BaCuSe2 in P4/nmm, (001) surface, 9.4 Å film; HSE06; electron work function: 5.28 eV
Ru6NiAl7 in R-3, rhombohedral, mercury-on-aluminum substitution (next to 2 Ni and 6 Ru), substitution level 1/14; r²SCAN; lattice parameter a: 11.21 Å; lattice constant c: 5.144 Å; average distance from the impurity site to the 8 nearest atoms: 2.629 Å; per-atom volume change ΔV/V0: 1.992 %
LaRuSi2 in P21/m, monoclinic, (010)-oriented surface, film thickness 8.2 Å; HSE06; calculated E_gap: 0.00 eV
B-vanadium pentoxide; HSE06; calculated maximum bandgap in the neighbourhood of the Fermi energy: 2.777 eV; calculated E_gap (HOMO-LUMO): 2.777 eV [experimental value: V2O5 (orthorhombic layered (Pmmn)): optical gap = 2.38 eV (optical reflectance)]
LaIn2Sn in P4/mmm, Ba substituting for La, 1 in 8; rev-vdW-DF2; electronic density of states near the Fermi level (within about 0.4 eV): 0.537 states/eV per atom
TiNi2Al5, slab model of the (100) surface, thickness ≈ 8 Å, indices referred to the ordered cell; r²SCAN; electronic density of states near the Fermi level (within about 0.2 eV): 0.500 states/eV per atom
Mg8Ga in I4/mmm, tetragonal, (001)-oriented surface, film thickness 4.4 Å; WC (remark: doubtful: it includes the strain energy of another functional's geometry); surface energy γ: 0.85 J m⁻²
gamma-trititanium pentoxide, phosphorus-on-oxygen substitution (site 1 of 3), substitution level 1/20; HSE06; electronic density of states near the Fermi level (within about 0.4 eV): 0.152 states/eV per atom
K2AgAuS2 in C2/m, monoclinic; LDA (remark: doubtful: it includes the strain energy of another functional's geometry); ΔEf: -0.72 eV per atom
Zn4As2Se in Cmcm, Ge substituting for As (6-fold site), 1 in 8; r²SCAN; substitution energy E_sub: 1.48 eV
antimony sulfobromide in Pnma, orthorhombic; r2SCAN+D3(BJ); calculated maximum bandgap in the neighbourhood of the Fermi energy: 1.999 eV; calculated E_gap (HOMO-LUMO): 1.999 eV [experimental value: band gap = 2.22 eV]
inverse Heusler Mn2CoAl; SOGGA (remark: doubtful); largest local magnetic moment (spin contribution): 2.443 Bohr magnetons